DFT-r2SCAN gives Cr6GaGe (Pm-3) (+2.4% biaxial strain in the (001) plane) (remark: doubtful) a mean distance to the closest neighbouring atom of 2.325 Å.
DFT-r2SCAN predicts that CaCuO2 (P4/mmm) (+1.8% shear strain between [001] and [100]) has an average DOS within approximately ±0.2 eV of the Fermi level of 0.173 states/eV per atom, a Fermi velocity averaged over the Fermi surface of 6.797 10⁵ m/s, an E(ε) − E(0) of 0.480 meV/atom and a shear stress τ of 0.735 GPa.
PBE0 gives cubic ordered CdS0.25Te0.75 (P-43m) (on the lattice of Hg4STe3) a computed minimum direct band gap of 1.948 eV.
DFT-r2SCAN gives tetragonal Fe8Ru (I4/mmm) an average DOS within approximately ±0.2 eV of the Fermi level of 1.074 states/eV per atom, a spin polarisation near the Fermi level of -39.14 % and a largest local magnetic moment (spin contribution) of 2.651 μ_B.
rVV10 predicts that C8O4Te2 (Pca21) has a hole eff. mass (directional harmonic avg.) of 1.537 mₑ, a polycrystalline shear modulus in the Voigt-Reuss-Hill approximation of 6.70 GPa, an E_Hill of 17.65 GPa and a νH of 0.317.
r2SCAN0 predicts that orthorhombic Hg3MgSe2Te2 (Cmm2) (remark: doubtful) has a k at 589 nm of 0.507.
MS1 gives rhombohedral IrLu3O (R-3c) (remark: doubtful: it includes the strain energy of another functional's geometry) an E_form of -1.6 eV/atom.
MS2 gives cubic CaGeBr6 (Fm-3m) (remark: doubtful: it includes the strain energy of another functional's geometry) an E_form of -1.0 eV/atom.
DFT-PBEsol gives orthorhombic Pd3CaGe (Imma) (on the lattice of BaPd3Ge) an elastic Debye temperature θD of 227.8 K.
Measurements on C34H42N6NiS4 (P-1) at ambient pressure find a volume of 10.96 Å³/atom (296 K, diffraction). HSE06+D3(BJ) gives C34H42N6NiS4 (P-1) (at 3 GPa) (remark: doubtful: the cell isn't fully relaxed) a volume of 8 Å^3/atom.
HISS predicts that rhombohedral TaInMn2O6 (R3) (remark: doubtful: differences from other cells or methods may come from unequal k-meshes, smearings or other settings) has a largest local magnetic moment (spin contribution) of 4.426 μ_B.
In the lab, Kr (solid, Fm-3m) shows a refractive index of 1.346 (at 546.1 nm, solid at the triple point). r2SCAN+rVV10 predicts that hexagonal Kr (P63/mmc) has a strong-absorption edge at α = 10 × 10⁴ cm⁻¹ of 8.637 eV, a R(589 nm) of 3.639 %, a n at 589 nm of 1.471, a k at 589 nm of 0.000, a n at 193 nm of 1.591 and a k at 193 nm of 0.000.
MACE-MPA-0 (machine-learned potential) predicts that CdPb4Te5 (I4/mmm) has a polycrystalline shear modulus in the Voigt-Reuss-Hill approximation of 19.14 GPa, an E_Hill of 49.15 GPa, an elastic stiffness coefficient c11 of 60.74 GPa, an elastic stiffness coefficient c12 of 34.27 GPa, an elastic stiffness coefficient c13 of 16.74 GPa and an elastic stiffness coefficient c33 of 85.00 GPa.
BEEF-vdW gives Sr3Zn2Sn2 (Immm) (-1.5% biaxial strain in the (001) plane) a volume of 32 Å^3/atom.
DFT-PBEsol predicts that AgVO3 (C2/m) (on the lattice of AgTaO3) has a computed minimum direct band gap of 1.342 eV.
PET-OMat-S (machine-learned potential) predicts that trigonal AlNi4Hf2Mg (P-31m) has a B0 of 137 GPa.
DFT-r2SCAN predicts that hexagonal FeNb6Sb2 (P-62m) has an elastic stiffness coefficient c33 of 245.3 GPa, an elastic stiffness coefficient c44 of 66.38 GPa, a νH of 0.329, a polycrystalline longitudinal sound velocity of 5.541 km/s, a shear sound speed (polycrystalline) of 2.797 km/s and an elastic Debye temperature θD of 355.2 K.
RPA@PBEsol gives cubic Co7Rh (Fm-3m) (remark: doubtful: it includes the strain energy of another functional's geometry) an E_form of 0.0 eV/atom.
DFT-PBEsol predicts that WNb2Pt (Amm2) has a volume of 16 Å^3/atom.
DFT-PBEsol gives BiNbO4 (Cmcm) an electron effective mass m* of 0.79 mₑ.
Experiment gives unstrained MnCO3 (calcite, R-3c) an ordered moment of 5 μB (for Mn). DFT-PBEsol gives rhodochrosite (MnCO3) (R-3c) (+2% uniaxial strain along [0001], other dimensions held) a largest local magnetic moment (spin contribution) of 4.462 μ_B, an E(ε) − E(0) of 1.352 meV/atom and a uniaxial stress (tension positive) of 2.431 GPa.
DFT-HSE06 gives tetragonal AuMgRbTe2 (I-4m2) an electron effective mass m* of 0.16 mₑ.
In experiments on HgSe (F-43m), the volume is 27.98 Å³/atom (diffraction). DFT-PBEsol predicts that tetragonal HgSe (I4/mmm) has a volume of 23 Å^3/atom.
Measurements on La2NiO4 (P42/ncm) find an ordered moment of 1.7 μB (for Ni, roughly). DFT-HSE06 predicts that La2NiO4 (I4/mmm) has a largest local magnetic moment (spin contribution) of 1.651 μ_B.
WC predicts that monoclinic In5Ag2 (C2/m) has a computed bandgap energy of 0.0 eV.
HSE06+D3(BJ) predicts that monoclinic C6Cl2N2S4 (P21/c) (at 2 GPa) has a computed bandgap energy of 1.1 eV.
r2SCAN+D3(BJ) predicts that monoclinic C2H6Zn (P21/c) (at 2 GPa) has a volume of 8 Å^3/atom.
MS0 predicts that tetragonal CoNb5Si2 (P-4m2) has an E_form of -0.3 eV/atom.
DFT-HSE06 gives WZnAl2 (I-4m2) (remark: doubtful: it includes the strain energy of another functional's geometry) a structural energy difference relative to the I4/mmm form of 29.94 meV/atom.
DFT-HSE06 gives tetragonal Cs2SH2Br4 (I4/mmm) a computed minimum direct band gap of 1.505 eV.
DFT (LDA) predicts that orthorhombic NbHf7C2N2 (Pmm2) (remark: doubtful: it includes the strain energy of another functional's geometry) has an E_form of -1.1 eV/atom.
DFT (LDA) gives orthorhombic CuSrO2 (+2% uniaxial strain along [010], other dimensions held) a net magnetization of 0.0 μB per atom.